Simulation summary

Sn2HfTiO6 in I4mm, No. 107 was studied in HSEsol, where its calculated min. direct gap equals 3.067 eV. indium gallium zinc oxide (InGaZnO4) in R3m, No. 160 (-0.75% biaxial strain in the (0001) plane) was studied in PBE+D3(BJ), where its calculated min. direct gap equals 1.084 eV. As measured, unstrained InGaZnO4 (R-3m) has a band gap of 3.27 eV (powder, optical gap). BaZnAsF in P4/nmm, No. 129 (on the lattice of BaCdAsF) was studied in vdW-DF-cx, where its calculated min. direct gap equals 0.164 eV. Within LDA, MgZnGe2O6 in R3, No. 146 (on the lattice of MgZnSn2O6) is found to have a calculated min. direct gap of 1.922 eV.